Calculations on InP (+2.4% [110] uniaxial strain) with PET-MAD-S 1.6 (machine-learned potential) yield an isotropic average of the lattice thermal conductivity tensor at room temperature of 68.67 W/m-K and an orientation-averaged phonon thermal conductivity at room temperature for isotopically pure material of 69.27 W/m-K. Experiment gives unstrained InP (zincblende, F-43m) a thermal conductivity of 70 W/(m K) (298 K).
Calculations on MgZn2O3 (space group I-4m2, no. 119) (biaxially strained by -2.25% in the (110) plane) with PET-MAD-S 1.6 (machine-learned potential) yield an isotropic average of the lattice thermal conductivity tensor at room temperature of 35.10 W/m-K, a lattice contribution to the thermal conductivity normal to the c axis at room temperature of 39.27 W/m-K and an orientation-averaged phonon thermal conductivity at room temperature for isotopically pure material of 38.15 W/m-K.
With PET-MAD-S 1.6+D3(BJ) (machine-learned potential), we obtain for ordered Mg0.75Zn0.25O (space group Imm2, no. 44) an isotropic average of the lattice thermal conductivity tensor at room temperature of 27.83 W/m-K and an orientation-averaged phonon thermal conductivity at room temperature for isotopically pure material of 28.99 W/m-K.
Calculations on Al3NPAs (space group Imm2, no. 44) (at 2.5 gigapascals) with PET-MAD-S 1.6 (machine-learned potential) yield an isotropic average of the lattice thermal conductivity tensor at room temperature of 30.74 W/m-K and an orientation-averaged phonon thermal conductivity at room temperature for isotopically pure material of 30.74 W/m-K.
With PET-OMat-S (machine-learned potential), we obtain for ordered Ge0.75Sn0.25O2 (space group Pmmm, no. 47) an isotropic average of the lattice thermal conductivity tensor at room temperature of 18.22 W/m-K and an orientation-averaged phonon thermal conductivity at room temperature for isotopically pure material of 18.82 W/m-K.
Calculations on ordered Sc0.5In0.5N (space group P3m1, no. 156) (at 8 gigapascals) with PET-OMat-S (machine-learned potential) yield an isotropic average of the lattice thermal conductivity tensor at room temperature of 53.40 W/m-K, a lattice contribution to the thermal conductivity normal to the c axis at room temperature of 59.52 W/m-K, a phonon thermal conductivity along the c-axis at room temperature of 41.14 W/m-K and an orientation-averaged phonon thermal conductivity at room temperature for isotopically pure material of 53.65 W/m-K.
Calculations on ordered AlP0.25As0.5Sb0.25 (space group R3m, no. 160) (+3% [0001] uniaxial strain) with PET-MAD-S 1.6 (machine-learned potential) yield an isotropic average of the lattice thermal conductivity tensor at room temperature of 30.58 W/m-K, a lattice contribution to the thermal conductivity normal to the c axis at room temperature of 37.63 W/m-K and an orientation-averaged phonon thermal conductivity at room temperature for isotopically pure material of 30.86 W/m-K.
Calculations on SnS2 (space group R-3m) with PET-OMAD-S+D3(BJ) (machine-learned potential) yield an isotropic average of the lattice thermal conductivity tensor at room temperature of 8.828 W/m-K, a lattice contribution to the thermal conductivity normal to the c axis at room temperature of 12.42 W/m-K, a phonon thermal conductivity along the c-axis at room temperature of 1.643 W/m-K and an orientation-averaged phonon thermal conductivity at room temperature for isotopically pure material of 9.087 W/m-K. Experiment gives SnS2 (P-3m1) a thermal conductivity of 3.45 W/(m K) (nanostructure, 16 nm, in the basal plane, 295 K, microfabricated thermoelectric measurement platform).